Computed values

We ran r²SCAN on the (010) surface of HgIn2PbCl4 (C2/m) (4.3 Å film) and found that its computed smallest direct gap is 3.115 eV.
We ran HSE on a (10-10)-oriented trigonal Y2Cu6Al surface (P-3m1) (13.9 Å film) and found that its work function is 3.0 eV.
When orthorhombic Mg3S2Se (Immm) is calculated with HISS, the computed band gap is 3.8 eV.
When a (11-20)-oriented trigonal MgCdZn2Te4 surface (P3m1) (11.0 Å film) is calculated with r²SCAN, the ionization potential is 5.7 eV.
When W2Ir3Co3 (P-6m2) is calculated with PBEsol+DMFT, the largest lasting moment of a d shell in the paramagnet is 0.322 μB and the largest instantaneous moment of a d shell is 1.492 μB.
We ran LDA (VWN) on a neutral scandium antisite on the gallium site (Sc_Ga) in cubic Sc2CoGa (Fm-3m) (32-atom cell) (remark: not the ground state) and found that its density of states within about 0.4 eV of the Fermi level is 0.847 states/eV per atom, its net spin moment of the cell is 0.001 μB and its largest spin moment on one atom is 0.000 μB.
We ran SCAN on the neutral sulfur vacancy (V_S) (site 2 of 3) in monoclinic Pb3Cd2S5 (C2/m) (30-atom cell, from the pure elements) (remark: doubtful: it includes the strain energy of another functional's geometry) and found that its formation energy is 2.4 eV.
When a (10-10)-oriented hexagonal Cr3Fe3GeAs2 surface (P-62m) (5.1 Å film) is calculated with GGA-PBEsol (remark: doubtful), the net magnetic moment is 1.4 μB per atom.
When the (110) surface of Ca2PdIn (P4/mmm) (9.9 Å film) is calculated with GGA-PBEsol, the surface energy is 0.7 J/m².
We ran GGA-PBEsol on a thin film exposing the (010) face of Ag2Cu2TeO6 (about 9 Å thick (on the ordered crystal's own axes), with Cr for the outermost Cu) and found that its mean distance to the nearest neighbour is 1.995 Å, its height between the outermost atoms is 7.219 Å and its distance from a replaced site to the nearest atom of the rest of the film is 1.830 Å.
When the (10-10) surface of YbZnSn (P63mc) (11.9 Å film) is calculated with SOGGA (remark: 4f levels left out), the computed band gap is 0.0 eV. Experiment gives bulk YbZnSn (P63mc) a band gap of 0 eV (metallic, no gap).
When the (0001) surface of Nb3W (R-3m) (3.7 Å film) is calculated with r²SCAN, the mean distance to the nearest neighbour is 2.542 Å, the distance between the film's outermost nuclei is 2.399 Å and the shortest distance between two atoms is 2.258 Å.